Simulation summary

PET-MAD-S 1.6+D3(BJ) (machine-learned potential) gives cubic indium(III) oxide (under biaxial strain of -1.5% in the (111) plane) a volume of 13 Å³/atom. In the lab, unstrained In2O3 (Ia-3) shows a volume of 12.94 Å³/atom (diffraction).

r²SCAN+rVV10 gives Ni$_5$Sb (Cmmm) a volume of 12 Å³/atom.

DFT (LDA) gives YTiRuAg (P4mm) a volume of 18 Å³/atom.

rVV10 gives GaBr$_2$I (P-1) (at 6 GPa) a volume of 28 Å³/atom.

BEEF-vdW predicts that In$_4$As$_2$NP (Cm) (uniaxial strain ε = +3% along [001]) has a volume of 26 Å³/atom.

optB88-vdW predicts that HfNbC (Fmmm) has a volume of 14 Å³/atom.

DFT-HSE06 predicts that VMoSiGe (Pmm2) (remark: doubtful: it relaxed to a cell whose proportions differ from the given one's by over 8%) has a volume of 14 Å³/atom.

DFT-r2SCAN predicts that Hf$_2$NbC$_3$ (P-3m1) (uniaxial strain ε = -0.8% along [0001]) has a volume of 12 Å³/atom.

DFT-r2SCAN predicts that Hf$_2$ZrGeO$_8$ (I-42m) has a volume of 11 Å³/atom.

DFT-PBEsol gives MgVPd$_2$ (P4/mmm) a volume of 15 Å³/atom.

MACE-MPA-0 (machine-learned potential) predicts that Eu2Mg2SiGe (Pmc21) has a volume of 24 Å³/atom.

PET-OMAD-S (machine-learned potential) predicts that TiNbCu$_2$ (P4/mmm) has a volume of 14 Å³/atom.